Simulation summary

kyanite (Al2SiO5) (P-1), Mg substituting for Al (site 2 of 4), 1 in 8 | PBE (remark: doubtful) | total magnetization of the cell: 0.485 μB | maximum atom-resolved spin moment: 0.056 μB
aluminum antimonide (AlSb) (No. 216), (110)-oriented surface, film 13.1 angstroms in thickness | HSE06 | EA: 4.03 eV; vs observed: electron affinity 3.6 eV ((110) face, photoelectric threshold minus the band gap)